DFT results

Ba2PrSbO6 (R-3)
functional: HSE06
remark: doubtful
calculated widest gap near the Fermi level: 3.429 eV
calculated gap between filled and empty levels: 3.429 eV

orthorhombic BaSi2 (Pnma), Cl substituting for Si (site 1 of 3), 3.12% Cl
functional: r2SCANh
calculated widest gap near the Fermi level: 0.999 eV
calculated gap between filled and empty levels: 0.999 eV
net spin moment of the cell: 1 μB
largest spin moment on one atom: 0.125 μB
experiment: undoped BaSi2 (Pnma): band gap 1.3 eV

AgAlTe2 (I-42d)
functional: SOGGA
calculated widest gap near the Fermi level: 1.136 eV
calculated gap between filled and empty levels: 1.136 eV
experiment: band gap 2.35 eV

dimagnesium tricarbide (Pnnm)
functional: r2SCAN0
calculated widest gap near the Fermi level: 3.364 eV
calculated gap between filled and empty levels: 3.364 eV

Mg2Zn3SSe4 (R3m)
functional: HSE06
calculated widest gap near the Fermi level: 2.694 eV
calculated gap between filled and empty levels: 2.694 eV

BaLu2O4 (I4_1/amd)
functional: DSH
calculated widest gap near the Fermi level: 5.916 eV
calculated gap between filled and empty levels: 5.916 eV

Sn2Sb2Te5 (P-3m1)
functional: HSE06
calculated widest gap near the Fermi level: 0.528 eV
calculated gap between filled and empty levels: 0.528 eV

ordered Sn0.75Si0.25O2 (Immm)
functional: r2SCAN+D3(BJ)
calculated widest gap near the Fermi level: 2.369 eV
calculated gap between filled and empty levels: 2.369 eV

CaSnAs2O8 (C2/m), neutral vacancy on the oxygen sublattice (V_O) (site 3 of 3), simulation box of 48 atoms
functional: HSE06
calculated widest gap near the Fermi level: 3.925 eV
calculated gap between filled and empty levels: 3.925 eV

ferroelectric LiNbO3 (R3c), Cu substituting for Li, 25% Cu
functional: GW (G0W0 from r2SCAN)
calculated widest gap near the Fermi level: 2.492 eV
calculated gap between filled and empty levels: 2.492 eV
experiment: undoped LiNbO3 (R3c): optical gap 3.7 eV (single crystal)

In2GaAl3As6 (P1)
functional: GW (G0W0 from r2SCAN)
calculated widest gap near the Fermi level: 1.546 eV
calculated gap between filled and empty levels: 1.546 eV

silicon(II) chloride (Pnma), neutral antisite silicon on the chlorine sublattice (Si_Cl) (site 1 of 2), simulation box of 24 atoms
functional: LAK
calculated widest gap near the Fermi level: 0.838 eV
calculated gap between filled and empty levels: 0.388 eV

RhSbS3, iridium substituting for rhodium (Ir_Rh) in a sheet, on 1 of 8 sublattice sites
functional: LDA
calculated widest gap near the Fermi level: 0.233 eV
calculated gap between filled and empty levels: 0.233 eV

PbCd3S4 (Pm), neutral O interstitial, 32-atom cell
functional: r²SCAN
calculated widest gap near the Fermi level: 1.021 eV
calculated gap between filled and empty levels: 0.027 eV

MgCd3Te4 (P-43m), Bi substituting for Te, 1 in 16
functional: AM05
remark: doubtful: the moment doesn't fit the electron count, so bands are partly filled on this k-mesh
calculated widest gap near the Fermi level: 0.807 eV
calculated gap between filled and empty levels: 0.000 eV

LiFeTi2O6 (R3), sodium substituting for lithium (Na_Li), on 1 of 4 sublattice sites
functional: r²SCAN
remark: not the ground state
calculated widest gap near the Fermi level: 1.843 eV
calculated gap between filled and empty levels: 1.843 eV

Ba2SrB2O6 (R-3m), gallium substituting for boron (Ga_B), on 1 of 8 sublattice sites
functional: r2SCAN0
calculated widest gap near the Fermi level: 5.923 eV
calculated gap between filled and empty levels: 5.923 eV

Mn2HfSnO6 (R3), gallium substituting for manganese (Ga_Mn) (6-fold site), on 1 of 8 sublattice sites
functional: HSE06
remark: doubtful: the moment doesn't fit the electron count, so bands are partly filled on this k-mesh
calculated widest gap near the Fermi level: 3.081 eV
calculated gap between filled and empty levels: 0.000 eV
net spin moment of the cell: 4.25 μB
largest spin moment on one atom: 4.556 μB

K3F2Br (Immm)
functional: r²SCAN
calculated widest gap near the Fermi level: 5.311 eV
calculated gap between filled and empty levels: 5.311 eV

Hf2ZrS2Se4 (P3m1)
functional: HSE06@PBE
calculated widest gap near the Fermi level: 1.234 eV
calculated gap between filled and empty levels: 1.234 eV

GaAl6As6Sb (Cm), neutral vacancy on the arsenic sublattice (V_As) (site 3 of 6), simulation box of 42 atoms
functional: sX-LDA
calculated widest gap near the Fermi level: 0.321 eV
net spin moment of the cell: 1 μB
largest spin moment on one atom: 0.058 μB

Ca2RuAgO6 (R3)
functional: r²SCAN
calculated widest gap near the Fermi level: 0.216 eV
calculated gap between filled and empty levels: 0.216 eV

β-gallium monosulfide (P6_3/mmc), iodine substituting for sulfur (I_S), on 1 of 16 sublattice sites
functional: HSE06+D3(BJ)
calculated widest gap near the Fermi level: 1.512 eV
calculated gap between filled and empty levels: 0.000 eV
experiment: undoped GaS (beta polytype, hexagonal, P63/mmc): band gap 2.59 eV (77 K)

zirconium diphosphate (Pnnm), silicon substituting for phosphorus (Si_P), on 1 of 8 sublattice sites
functional: DD-r2SCANH
calculated widest gap near the Fermi level: 4.664 eV
calculated gap between filled and empty levels: 3.872 eV
net spin moment of the cell: 1 μB
largest spin moment on one atom: 0.435 μB